Calculated properties

rock-salt CaO [Fm-3m] by HSE06 -> calculated Eg^dir 5.704 eV [experiment: smallest direct gap = 6.88 eV (NaCl type, single crystal, 2 K, direct gap at X point)]
ScAl3O6 [P-3m1] by HSE06 -> calculated Eg^dir 5.846 eV
Al₃PAsSb [P3m1], at 4 GPa by GW (G0W0@PBE) -> calculated Eg^dir 1.333 eV
cubic CeO₂ by PBEsol -> calculated Eg^dir 2.103 eV [experiment: smallest direct gap = 3.37 eV (fluorite, powder, diffuse reflectance)]
Mg₈S₄Se₃Te [P3m1], biaxial ε∥ = +0.75%, (0001) plane by HSE06@PBE -> calculated Eg^dir 2.056 eV
MgZn₃SnO₆ [R3m] by PBE -> calculated Eg^dir 0.192 eV
Ta2O5 [Cm] by HSE06@PBE -> calculated Eg^dir 5.078 eV [experiment: Ta2O5 (Amm2): band gap = 4.0 eV (powder, diffuse reflectance)]
WHfSi₂O₈ [Imm2], biaxial ε∥ = -1%, (001) plane by r2SCAN -> calculated Eg^dir 0.763 eV
Sc₂LuAlO₆ [R3], lattice fixed to that of Sc₂BiAlO₆ by PBE -> calculated Eg^dir 4.326 eV
KYS₂ [R-3m] by HSE06@PBE -> calculated Eg^dir 4.197 eV
BaSrZr2O6 [P4/mmm] by LDA -> calculated Eg^dir 3.378 eV
HfZrSn2S8 [Pm], -1% biaxial strain in the (001) plane by HSE06+D3(BJ)-ATM -> calculated Eg^dir 1.963 eV
ScInAlN₃ [P3m1] by PBE -> calculated Eg^dir 2.263 eV
CaPbO₂ [Pmma] by revPBE+D3(BJ) -> calculated Eg^dir 1.025 eV
vacancy-ordered double perovskite Rb₂SnBr₆, biaxial ε∥ = +1.5%, (110) plane by PBE0@PBE -> calculated Eg^dir 2.998 eV
PBr3 [P63], +0.5% biaxial strain in the (0001) plane by rev-vdW-DF2 -> calculated Eg^dir 2.894 eV